Task: estimate the hybrid DFT (HSE06) result for Ir3Zn (space group Cmmm).
Answer: atomic volume 13.9 Å^3/atom

Task: estimate the SCAN+rVV10 result for monoclinic CaRu<sub>2</sub>S<sub>4</sub>O<sub>2</sub> (space group C2).
Answer: atomic volume 16.4 Å^3/atom

Q: What does DFT (PBEsol) give for hexagonal Ti<sub>2</sub>S (space group P6<sub>3</sub>/mmc)?
A: The atomic volume is 15.5 Å^3/atom.
As measured, Ti2S (Pnnm) has a volume of 14.72 Å³/atom (diffraction).

Task: estimate the optB88-vdW result for orthorhombic ordered In<sub>0.5</sub>Ga<sub>0.5</sub>P (space group Cmmm).
Answer: atomic volume 24.8 Å^3/atom

Q: What does PET-MAD-S 1.6 (machine-learned potential) give for orthorhombic GaAl<sub>2</sub>N<sub>3</sub> (space group Immm) (uniaxially strained by -2.4% along [010])?
A: The atomic volume is 8.5 Å^3/atom.

Task: estimate the TM result for B1 TiC (uniaxially strained by -1% along [111]).
Answer: atomic volume 10.0 Å^3/atom
In experiments on unstrained TiC (Fm-3m), the volume is 10.13 Å³/atom (diffraction).

Q: What does DFT (r2SCAN) give for monoclinic B<sub>4</sub>N<sub>2</sub>AsP (space group Pm)?
A: The atomic volume is 9.1 Å^3/atom.

Q: What does r²SCAN+rVV10 give for NbF4 (space group I4/mmm) (-1% uniaxial strain along [100])?
A: The atomic volume is 12.8 Å^3/atom.

Task: estimate the DFT (PBEsol) result for spinel CdIn<sub>2</sub>O<sub>4</sub> (space group Fd-3m) (biaxially strained by -1.2% in the (111) plane).
Answer: atomic volume 13.7 Å^3/atom
As measured, unstrained CdIn2O4 (Fd-3m) has a volume of 13.75 Å³/atom (diffraction).

Q: What does rMS-RPBEl give for rhombohedral ordered PbS<sub>0.2</sub>Se<sub>0.8</sub> (space group R3m)?
A: The atomic volume is 39.2 Å^3/atom.

Task: estimate the DFT (PBEsol) result for Sc4FeRu3In4 (space group Imm2).
Answer: atomic volume 17.4 Å^3/atom

Q: What does DFT (r2SCAN) give for tetragonal Y<sub>3</sub>Ir<sub>2</sub>Cu (space group P4/mmm)?
A: The atomic volume is 20.3 Å^3/atom.

Q: What does HISS give for orthorhombic Mn<sub>2</sub>GeSe<sub>4</sub> (space group Cmmm) (remark: not the ground state)?
A: The atomic volume is 22.5 Å^3/atom.
Measurements on Mn2GeSe4 (Pnma) find a volume of 23.35 Å³/atom (diffraction).

Q: What does AM05 give for D022 VAl<sub>3</sub> (space group I4/mmm)?
A: The atomic volume is 14.4 Å^3/atom.

Q: What does HISS give for tetragonal WMnAl (space group I4mm)?
A: The atomic volume is 13.3 Å^3/atom.

Q: What does SCAN+rVV10 give for orthorhombic In<sub>2</sub>SeBrCl<sub>3</sub> (space group Fmm2)?
A: The atomic volume is 30.6 Å^3/atom.

Task: estimate the rMS-RPBEl result for tetragonal Ta<sub>2</sub>NbSi<sub>2</sub> (space group P4/mbm).
Answer: atomic volume 15.7 Å^3/atom

Q: What does r²SCAN+D3(BJ)-ATM give for cubic Rb<sub>2</sub>PdH<sub>6</sub> (space group Fm-3m)?
A: The atomic volume is 16.8 Å^3/atom.

Task: estimate the DFT (PBEsol) result for trigonal Ru<sub>2</sub>Al<sub>2</sub>Ge (space group P-3m1).
Answer: atomic volume 15.3 Å^3/atom

Task: estimate the r²SCAN+SOC result for cubic TiV<sub>4</sub>W (space group F-43m).
Answer: atomic volume 14.3 Å^3/atom

Task: estimate the PET-OMat-S (machine-learned potential) result for orthorhombic MoV<sub>5</sub> (space group Cmmm).
Answer: atomic volume 13.8 Å^3/atom

Q: What does DFT-LDA give for orthorhombic Ca<sub>4</sub>Ag<sub>3</sub>AuSb<sub>4</sub> (space group Imm2)?
A: The atomic volume is 23.5 Å^3/atom.

Q: What does DFT (r2SCAN) give for cubic Rb<sub>3</sub>WS<sub>4</sub> (space group I-43m)?
A: The atomic volume is 32.1 Å^3/atom.

Q: What does MACE-MPA-0+D3(BJ) (machine-learned potential) give for monoclinic CuNbO<sub>3</sub> (space group C2/m) (biaxially strained by -2% in the (001) plane)?
A: The atomic volume is 13.3 Å^3/atom.
Measurements on unstrained CuNbO3 (C2/m) find a volume of 13.54 Å³/atom (diffraction).